Calculations on AlB2-type MgB2 (space group P6/mmm) with PBE+D3 yield a density of states within about 0.4 eV of the Fermi energy of 0.216 states/eV per atom.
With RPBE, we obtain for a (11-20)-oriented surface of AlB2P3 (space group P3m1) (6.8 Å thick) (remark: doubtful: it includes the strain energy of another functional's geometry) a surface energy σ of 0.8 J/m^2.
Calculations on a (11-20)-oriented surface of Hg2AsI (space group R3m) (8.9 Å thick) with DFT-LDA yield an electron affinity (EA) of 4.2 eV.
With SCAN, we obtain for tantalum substituting for zirconium (Ta_{Zr}) in tetragonal ZrO2 (substituted fraction x = 1/8) a net magnetic moment of the simulation cell (spin only) of 1 Bohr magnetons and a largest local spin magnetic moment μ_spin of 0.694 Bohr magnetons.
With PBE+D3(BJ), we obtain for a sheet of LuOBiS2 (space group P4/nmm) (1 layer) a directionally averaged hole effective mass (harmonic mean) of 0.103 m_e.
With DFT-LDA, we obtain for rhombohedral In2O3 a volume of 13 A^3/atom. Experiment gives it a volume of 12.61 Å³/atom (diffraction).
Calculations on the (11-20) surface of wurtzite CdS (space group P63mc) (8.3 Å film) with revPBE+D3 (remark: doubtful: it includes the strain energy of another functional's geometry) yield a surface energy σ of 0.5 J/m^2.
With r²SCAN+D3(BJ), we obtain for a free-standing 2D crystal of ZrPtS2Se2 (space group Pm) (1L) a cleaving energy of 0.4 J/m^2.